| Crystal | Space group | measured | Theory | Formation energy [eV/atom] |
|---|---|---|---|---|
| cubic TlTe | No. 225 | TlTe (I4/mcm): formation enthalpy -0.233 eV per atom (at 298 K, by electromotive force measurements) | r2SCAN | -0.22 |
| trigonal Li5Zr2N4 | No. 164 | - | r2SCAN | -1.03 |
| cubic BaTiO3 | - | BaTiO3 (P4mm): formation enthalpy -1659.8 kJ/mol (298 K) | r2SCAN | -3.40 |
| ThTe | I41md | - | r2SCAN | -1.21 |
| hexagonal ThOs3Si2 | No. 191 | - | r2SCAN | -0.54 |
| rock-salt AgF | - | formation enthalpy -202.9 kJ/mol (298 K) | r2SCAN | -1.14 |
| rhombohedral ZnInGaO4 | No. 160 | - | r2SCAN | -1.88 |
| Cu3TeI | P21 | - | r²SCAN+rVV10 | -0.01 |
| Ca2YPt | Cmcm | - | r2SCAN | -0.62 |
| monoclinic Li2BAsO4 | No. 4 | - | r2SCAN | -2.09 |
| monoclinic Ag2HgGa2Te5 | No. 8 | - | HSE06+D3 | -0.26 |
| tetragonal Rb2RhH5 | No. 123 | - | r2SCAN | -0.31 |
| orthorhombic CdAlSbTe | No. 29 | - | r2SCAN | -0.41 |
| monoclinic Mg2InB3 | No. 12 | - | r2SCAN | -0.14 |
| orthorhombic Hf3ZnN | No. 63 | - | r²SCAN+rVV10 | -1.02 |
| triclinic Tl2Mo2O7 | No. 2 | - | r²SCAN+rVV10 | -1.86 |